NbS2H, sheet, two layers, turned 180°, S over S; HSE03; computed energy gap: 2.7 eV
Cu3Ni3C2 [No. 148], (2,2) superlattice; TM; computed energy gap: 0.0 eV
YCu3AsP [No. 164], (2,2) superlattice; SCAN; computed energy gap: 0.0 eV
BaSr3In4As4 [No. 107]; SCAN+rVV10; computed energy gap: 0.0 eV
CrMoGe2O4 [No. 166], (1,1) superlattice; r2SCAN meta-GGA; computed energy gap: 0.0 eV
SrNi2Ge [No. 59]; MS-B86bl; computed energy gap: 0.0 eV
CoNiFe2 [No. 44]; LDA (VWN); computed energy gap: 0.0 eV
HfRuGe [No. 62]; WC; computed energy gap: 0.0 eV
SrPt3C [No. 99]; PBEsol+SOC; computed energy gap: 0.0 eV
Ru3Co2Cu [No. 156]; PBEsol+DMFT; computed energy gap: 0.0 eV
RuC2 [No. 59]; HSE06 hybrid DFT; computed energy gap: 0.0 eV
InGaSSe2, sheet, two layers, turned 180°, Se over In; HSE06+D3(BJ) (remark: doubtful: the run may have ended in a false, metastable or unconverged electronic or spin state); computed energy gap: 0.3 eV
Gd2BiO2 [I4/mmm]; r2SCAN meta-GGA; computed energy gap: 0.0 eV
4H-ZnSe; HSE06@PBE; computed energy gap: 2.3 eV [experiment: ZnSe (cubic, F-43m): band gap 2.6 eV]
ZrNbCN [Pmma]; HSE06 hybrid DFT; computed energy gap: 0.0 eV
TaRh2Ni [No. 38]; GGA-PBEsol; computed energy gap: 0.0 eV
YHf2N3 [No. 164]; HSE06 hybrid DFT; computed energy gap: 0.0 eV
TaS2, sheet, two layers, turned 180°, S over S; rev-vdW-DF2; computed energy gap: 0.0 eV
MgCdZn2Se4 [No. 25]; HSE06 hybrid DFT; computed energy gap: 2.3 eV
CrFeCoRu [I-4m2], 1 + 1 superlattice; PBEsol+DMFT; computed energy gap: 0.0 eV
GaSe, 2D form, parallel-stacked bilayer with Se directly above non-interfacial Se; HSEsol; computed energy gap: 2.2 eV
TiSiO4 [I41md]; HSE06 hybrid DFT; computed energy gap: 3.4 eV
YNiPtB2C [Cmme], 1 + 1 superlattice; PBEsol+DMFT; computed energy gap: 0.0 eV
YZnAsO [P4/nmm]; DD-r²SCANH; computed energy gap: 2.0 eV [experiment: band gap 1.9 eV (optical)]